Simulation summary

ordered BaSe0.5S0.5 (space group P4/mmm) was studied in GW (G₀W₀@LDA), where its calculated minimum direct band gap equals 3.074 eV.

ordered Sn0.5Ge0.5Se (space group Pmc21) (under uniaxial strain of +2% in the [100] direction) was studied in GLLB-SC (remark: doubtful), where its conduction-band effective mass equals 0.23 m₀.

Ag2PbZrS4 (space group C2/m) was studied in DFT-PBEsol, where its avg. NN distance at the Zr site (6 neighbors) equals 2.588 Å.

Co3NiSi8 (space group Cmmm) ((001) in-plane biaxial strain of +0.8%) was studied in DFT-PBEsol, where its a-axis length equals 7.579 Å, its b equals 10.74 Å, its lattice constant c equals 3.740 Å, its theoretical density equals 5.020 g/cm^3, its average nearest-neighbor distance equals 2.303 Å and its shortest Ni–neighbor distance in the first coordination shell equals 2.325 Å.

Within MACE-MPA-0+D3(BJ) (machine-learned potential), Hf3Zr2S3Se7 (space group P3m1) (-0.75% biaxial strain in the (0001) plane) is found to have an atomic volume of 23 Å³/atom.

simple cubic antimony (at 1 gigapascals) was studied in PBE+D3(BJ), where its atomic volume equals 28 Å³/atom. Experimentally, Sb (Pm-3m) at ambient pressure has a volume of 31.55 Å³/atom (diffraction).

Within DFT-PBEsol, ordered Cd0.5Hg0.5Se (space group P-4m2) (remark: without LO-TO splitting) is found to have a top zone-centre optical mode of 181 cm-1.

Within DFT-PBEsol, Fe3CoPd2 (space group P3m1) is found to have an atomic volume of 13 Å³/atom.